Calculated properties

tetragonal Ba2YTaO6 [P4/mmm], uniaxially strained by +1% along [110] by HSE06@PBE => calculated band gap 4.3 eV [expt.: unstrained Ba2YTaO6 (Fm-3m): band gap 4.6 eV (powder, diffuse reflectance)]
tetragonal HoPtBi [P42/mmc] by WC => calculated band gap 0.0 eV
tetragonal Ba2NbSnO6 [P4/mmm], at a pressure of 15 GPa by PBEsol => density of states within about 0.2 eV of the Fermi level 0.314 states/eV per atom
orthorhombic NbW2MoSi8 [Cmmm], +3% equibiaxial strain in (100) by PBEsol => volume 14 Å³ per atom
rhombohedral ZnCdGaAl3O8 [R3m], +1.5% equibiaxial strain in (0001) by LDA => mean electron mass 0.29 electron masses
zinc-blende GaAs [F-43m], +3% uniaxial strain along [110], other dimensions held by RPBE => lowest optical phonon at the zone centre (negative if imaginary) 230.4 cm⁻¹
orthorhombic Au4PbGeP4 [Amm2], +1.5% equibiaxial strain in (010) by PBE => volume 21 Å³ per atom
bcc Fe [Im-3m] by r2SCAN+rVV10 => volume 12 Å³ per atom [expt.: volume 11.78 Å³/atom (298 K, diffraction)]
cubic perovskite PbSnO3 [Pm-3m] by r2SCAN+rVV10 => mean electron mass 0.27 electron masses
TaNbC2 [P4/mmm], +2% biaxial strain in the (110) plane, other dimensions held by r²SCAN => density of states within about 0.2 eV of the Fermi level 0.334 states/eV per atom, mean Fermi velocity 8.759 10⁵ m/s
magnetite (Fe3O4) [Fd-3m], at a pressure of 8 GPa by PBE => calculated band gap 0.0 eV
γ-CuBr [F-43m], +1% equibiaxial strain in (111) by GFN1-xTB (tight binding) (remark: without LO-TO splitting) => top optical phonon 166 cm⁻¹ [expt.: unstrained CuBr (F-43m): highest zone-centre phonon 138 cm⁻¹ (single crystal, 80 K, Raman)]
TaSi3C2Ge2 [Cmm2] by PBE => density of states within about 0.2 eV of the Fermi level 0.375 states/eV per atom
wurtzite SiGe [P63mc], uniaxially strained by -3.6% along [0001], zero transverse strain by HSE03 => calculated band gap 0.6 eV [expt.: Si0.5Ge0.5 (alloy, amorphous): optical gap 1.43 eV (film, hydrogenated a-Si,Ge:H, about 50 at.% Ge, magnetron sputtered, Tauc plot)]
NaCl-type LaTe, +1.5% equibiaxial strain in (110) by r²SCAN => density 6.370 g/cm³, mean distance to the nearest neighbour 3.248 Å, shortest distance from Te to its first shell of neighbours 3.248 Å, longest distance from Te to its first shell of neighbours 3.294 Å, strain normal to the (110) plane -1.380 % [expt.: unstrained LaTe (cubic, Fm-3m): density 6.68 g/cm³ (theoretical density)]
Ga3As2Sb [Imm2], -1% biaxial strain in the (100) plane by PBEsol (remark: without LO-TO splitting) => top optical phonon 272 cm⁻¹
L10 FePd [P4/mmm], (001)-layered antiferromagnetic order by PBEsol => lattice constant a 2.693 Å, lattice constant c 3.634 Å, density 10.22 g/cm³, mean distance to the nearest neighbour 2.632 Å [expt.: FePd (L1_0, P4/mmm): a = 2.73, c = 3.73 Å (small primitive tetragonal cell)]
orthorhombic Pt5Ni3 [Cmm2], (100) biaxial strain, ε∥ = +2%, ε⊥ = 0 by LDA => net moment 0.4 μB per atom
CsCl-type CuZr, uniaxially strained by -1% along [110] by PBEsol => density 7.678 g/cm³, mean distance to the nearest neighbour 2.784 Å, shortest distance from Zr to its first shell of neighbours 2.784 Å, longest distance from Zr to its first shell of neighbours 2.798 Å, mean transverse strain 0.408 % [expt.: unstrained CuZr (amorphous): density 7.3 g/cm³]
CdI2, nanosheet by MS2 => hole mass (harmonic mean over directions) 0.791 m_e
rhombohedral Ru4Co [R-3m], (0001) biaxial strain, ε∥ = +2.4%, ε⊥ = 0 by PBE => mean distance to the nearest neighbour 2.656 Å, shortest distance from Ru to its first shell of neighbours 2.631 Å, longest distance from Ru to its first shell of neighbours 2.738 Å
monoclinic Ba4Zn2AsPBi2 [Cm], -1.5% equibiaxial strain in (001) by PBE+D3(BJ) => calculated smallest direct gap 0.355 eV
rhombohedral LaAg3 [R-3m], at a pressure of 12 GPa by PBEsol => density of states within about 0.4 eV of the Fermi level 0.650 states/eV per atom
Ga3Al2PSb4 [Imm2] by PET-OMAD-S (machine-learned potential) => volume 27 Å³ per atom
monoclinic MnFeP2S6 [C2], uniaxially strained by +2.25% along [010] by rev-vdW-DF2 => net moment 0.8 μB per atom
orthorhombic YScBN3 [Imm2] by PET-OMat-S (machine-learned potential) (remark: without LO-TO splitting) => top optical phonon 680 cm⁻¹
B2 ScRu [Pm-3m] by PW91 => density of states within about 0.2 eV of the Fermi level 0.913 states/eV per atom, mean Fermi velocity 5.252 10⁵ m/s
orthorhombic HfCoSi4 [Amm2], at a pressure of 4 GPa by PET-OMat-S (machine-learned potential) => volume 14 Å³ per atom
monoclinic BiSbSe3 [C2/m] by r2SCAN+D3(BJ) => volume 29 Å³ per atom
WSSe, nanosheet by PBE (remark: doubtful) => ionization potential 5.5 eV
FeCl2 [C2/m] by rSCAN (remark: not the ground state) => largest spin moment on one atom 3.585 μB [expt.: FeCl2 (CdCl2 type, R-3m): ordered moment 4.5 μB (for Fe, extrapolated to 0 K)]
orthorhombic Bi4O4TeSe [Cmmm] by PBEsol (remark: doubtful: the gap is so narrow that the bands may be crossed or inverted) => calculated smallest direct gap 1.025 eV